1. Ag3TiF7 in No. 160, uniaxially strained by -1% along [11-20]: PBEsol min. optical phonon freq. at Γ (imag. as negative) 44.88 cm⁻¹, mean electronic dielectric constant ε∞ 3.970, directionally averaged long-wavelength refractive index 1.992
2. Hg2TeS in P-4m2: PBEsol V/N 29.9 Å^3/atom
3. Ta4NbW in No. 12, +0.8% (010) biaxial strain: HSE06 density of electronic states g(E) within roughly 0.2 eV on either side of the Fermi level 0.908 states/eV per atom, strain energy Es 2.305 meV per atom, average in-plane normal stress (+ tensile, − compressive) 2.732 GPa
4. Au3Cu5 in Cmmm, +2.4% biaxial strain in the (001) plane, other dimensions held: EAM (force field) min. optical phonon freq. at Γ (imag. as negative) 64.33 cm⁻¹
5. RhSn2 in No. 225: rev-vdW-DF2 bulk elastic modulus 90 GPa
6. N2Se3O in Cc: HSE06+D3(BJ) theoretical direct band gap 2.433 eV
7. Sr3Lu2Ag2O5Se2 in No. 139: PBEsol bulk elastic modulus 86 GPa
8. Ga3P2Sb in No. 119, pressurized to 3 GPa: PET-MAD-S 1.6+D3(BJ) (machine-learned potential) V/N 21.6 Å^3/atom
9. Au2AgSn in No. 119: TM density of electronic states g(E) within roughly 0.2 eV on either side of the Fermi level 0.269 states/eV per atom, Fermi velocity averaged over the Fermi surface 9.543 10⁵ m/s
10. Lu3Bi2SbO6 in No. 12: PBEsol ω_max(Γ) of the simulation cell 558.0 cm⁻¹, ΔE_mix vs. R-3m LuBiO2 and R-3m LuSbO2 0.949 meV per atom
11. famatinite-type InGa3N4: PBEsol theoretical direct band gap 0.974 eV; vs measured: In0.25Ga0.75N (alloy, wurtzite, P63mc): band gap = 2.71 eV (film, spectroscopic ellipsometry)
12. HfAuNiZn in No. 216: HSE06 density of electronic states g(E) within roughly 0.2 eV on either side of the Fermi level 0.484 states/eV per atom, Fermi velocity averaged over the Fermi surface 6.230 10⁵ m/s